Simulation summary

compound & symmetry & case & observed & theory & remark & result \\
\hline
TaScO4 & #119 & - & - & r²SCAN & - & calculated smallest direct gap 3.524 eV \\
h-BN & #194 & initial structure: P63/mmc & a = 2.507 Å (hexagonal), density = 2.27 g/cm³ (hexagonal, ceramic, sintered) & rev-vdW-DF2 & - & lattice constant a 2.510 Å; lattice constant c 6.548 Å; density 2.307 g/cm³; mean distance to the nearest neighbour 1.449 Å; shortest distance from B to another atom 1.449 Å \\
Ca3Mn2O7 & Cmcm & -1.2% uniaxial strain along [001] & - & GGA-PBE & - & magnetic moment 0.50 μB/atom \\
NbLaBa2O6 & #12 & +3% [001] uniaxial strain & unstrained NbLaBa2O6 (C2/m): volume = 16.10 Å³/atom (diffraction) & GGA-PBE & - & volume 16.7 Å³/atom \\
TaWS2Se2 & - & sheet & - & PBE+SOC & doubtful & work function 5.50 eV \\
cubic perovskite TiSrO3 & - & - & smallest direct gap = 3.75 eV (cubic perovskite, Γ-Γ) & GW (G0W0@PBE) & - & calculated smallest direct gap 3.579 eV \\
Pb2KPCl2 & #187 & under an applied pressure of 8 GPa & - & r²SCAN & - & volume 24.7 Å³/atom \\
WSeS & - & two-dimensional (2D) nanosheet & - & GGA-PBEsol & doubtful & ionization potential 5.28 eV \\
SnTiBa2O6 & #123 & -2% isotropic strain within the (001) plane & - & PET-OMAD-S (machine-learned potential) & - & volume 13.0 Å³/atom \\
InVP2Br2 & P-6m2 & -2% uniaxial strain along [1-100] & - & PBE+D3(BJ) & - & density of states within about 0.2 eV of the Fermi level 0.575 states/eV per atom; energy relative to the unstrained cell 1.558 meV/atom; uniaxial stress, positive in tension -1.060 GPa \\
HfGe2SiO8 & #25 & - & - & MACE-MPA-0 (machine-learned potential) & doubtful: it includes the strain energy of another functional's geometry & formation energy -2.24 eV/atom \\
Sb & Pm-3m & - & Sb (amorphous): band gap = 0.1 eV & AM05 & - & calculated band gap 0.00 eV \\
ordered ScTa0.5Nb0.5O4 & #82 & -1% isotropic strain within the (001) plane & - & PBE0 & - & calculated band gap 5.79 eV \\
Sn2GeTe3 & #164 & - & - & PET-OMAD-S (machine-learned potential) & - & volume 29.1 Å³/atom \\
ordered In0.625Al0.375N & #12 & +1% isotropic strain within the (010) plane & - & GGA-PBEsol & - & volume 11.2 Å³/atom \\
alpha-HgI2 & P42/nmc & +2.4% biaxial strain in the (001) plane & unstrained HgI2 (P42/nmc): band gap = 2.14 eV (300 K) & PBEsol0 & - & calculated smallest direct gap 2.459 eV \\
VFeN2Cl2 & #187 & +2% [1-100] uniaxial strain & - & rev-vdW-DF2 & - & mean transverse strain -0.555 % \\
Al3PAs2 & P3m1 & +3% shear strain between [11-20] and [0001] & - & GW (G0W0@PBE) & - & calculated smallest direct gap 2.601 eV \\
HgMgSe2 & R3m & - & - & GGA-PBEsol & - & formation energy -0.70 eV/atom \\
marcasite-type FeSe2 & - & - & band gap = 0.9 eV & GW (G0W0@PBE) & - & calculated band gap 0.68 eV \\
1T-TiS2 & - & -1% isotropic strain within the (0001) plane & - & rev-vdW-DF2 & without LO-TO splitting & highest zone-center phonon 377 cm-1 \\
ordered InTe0.5Se0.25S0.25 & #156 & +4.5% isotropic strain within the (0001) plane & - & PET-MAD-S 1.6+D3(BJ) (machine-learned potential) & - & volume 33.3 Å³/atom \\
ordered Hf0.5Zr0.5O2 & #115 & +2% [001] uniaxial strain & - & GGA-PBE & - & lattice constant a 3.599 Å; lattice constant c 5.360 Å; density 7.982 g/cm³; mean distance to the nearest neighbour 2.064 Å; shortest distance from Hf to its first shell of neighbours 2.059 Å; longest distance from Hf to its first shell of neighbours 2.059 Å \\
GeFe2O4 & #227 & nonmagnetic calculation & - & r²SCAN & doubtful: it includes the strain energy of another functional's geometry & energy relative to the ferromagnetic start 1344 meV per Fe atom \\